Simulation summary

compound  symmetry  case  functional  remark  result  experiment
β-sodium azide  -  at p = 6 GPa  HSE06@PBE  -  theoretical bandgap 4.98 eV  -
tetragonal TiSiC₂  No. 115  ε_biax = -1.6% in the (110) plane  GGA-PBEsol  -  lattice parameter a 3.186 Å; c-axis length 4.533 Å; calculated density 3.609 g/cm3; mean nearest-neighbour (NN) spacing 1.930 Å; minimum first-shell distance around C 1.903 Å; longest C bond length in the first coordination shell 2.010 Å  -
trigonal WTaN  No. 156  -  DFT-LDA  -  electronic DOS in a window of about ±0.2 eV centered on the Fermi energy 0.558 states/eV per atom; Fermi-surface average of vF 6.493 10⁵ m/s  -
hexagonal beryllium (Be)  No. 194  -  r2SCAN meta-GGA  without LO-TO splitting  maximum zone-center phonon frequency (no LO-TO splitting) 706 1/cm  -
rhombohedral Al₂W₃Ti₃  No. 155  -  r2SCAN meta-GGA  -  theoretical bandgap 0.00 eV  -
rhombohedral VTaHfC₂  No. 160  -  r2SCAN meta-GGA  -  electronic DOS in a window of about ±0.2 eV centered on the Fermi energy 0.357 states/eV per atom; Drude plasma energy ħω_p averaged over directions 2.531 eV; Drude plasma frequency for light polarized in the basal plane 2.424 eV; c-axis Drude plasma frequency 2.731 eV; directionally averaged resistivity–mean free path product 25.33 10⁻¹⁶ Ω m²; in-plane ρλ product 27.05 10⁻¹⁶ Ω m²  -
trigonal MoHfN  No. 156  -  PET-OMat-S (machine-learned potential)  -  Hill-averaged shear modulus GH 101.5 GPa; isotropic Young's modulus in the Voigt–Reuss–Hill (VRH) scheme 263.3 GPa; C11 380.4 GPa; C12 108.2 GPa; C13 149.5 GPa; C33 377.4 GPa  -
γ-TiCu  P4/nmm  -  r2SCAN meta-GGA  -  mean atomic volume 14.1 Å³ per atom  volume 14.22 Å³/atom (diffraction)
cubic In₂Au  No. 225  +2% uniaxial deformation along [110]  r2SCAN meta-GGA  -  theoretical bandgap 0.00 eV  unstrained In2Au (Fm-3m): band gap 0 eV (a metal, no gap)
rhombohedral GaInN₂  No. 166  (0001) biaxial strain, ε∥ = -3%, ε⊥ = 0  GGA-PBEsol  -  theoretical bandgap 0.79 eV  In0.5Ga0.5N (alloy, wurtzite, P63mc): band gap 1.75 eV (film, 295 K, optical absorption)
layered lithium cobalt dioxide  No. 166  ε_biax = +0.75% in the (0001) plane  GGA-PBE  -  theoretical minimum direct band gap 1.148 eV  -
rhombohedral calcium carbodiimide (CaCN₂)  No. 166  -  GGA-PBEsol  -  frequency of the lowest Γ-point optical mode (negative values denote imaginary frequencies) 249.1 1/cm; isotropic average of the lattice thermal conductivity tensor at room temperature 16.10 W/(m K); phonon thermal conductivity perpendicular to the c-axis at room temperature 15.73 W/(m K); c-axis lattice thermal conductivity at room temperature 16.83 W/(m K); average lattice thermal conductivity of the isotopically pure crystal at room temperature 16.31 W/(m K)  -
fluorite-type Ga₂Pt  No. 225  -  GGA-PBEsol  -  C44 29.11 GPa; VRH Poisson's ratio 0.417; aggregate compressional wave velocity VP 3.870 km s⁻¹; vt (polycrystal) 1.460 km s⁻¹; θD^el 190.6 K  -
cubic Sc₃BTl  No. 221  -  PET-OMAD-S (machine-learned potential)  -  aggregate compressional wave velocity VP 4.878 km s⁻¹; vt (polycrystal) 2.891 km s⁻¹; θD^el 352.3 K  -
niccolite (nickel monoarsenide)  -  at p = 4 GPa  GGA-PBEsol  without LO-TO splitting  maximum zone-center phonon frequency (no LO-TO splitting) 312 1/cm  -
cubic PtHfSi  No. 216  ε_biax = +1.2% in the (001) plane  vdW-DF-C09  -  mean atomic volume 18.7 Å³ per atom  unstrained PtHfSi (Pnma): volume 15.91 Å³/atom (diffraction)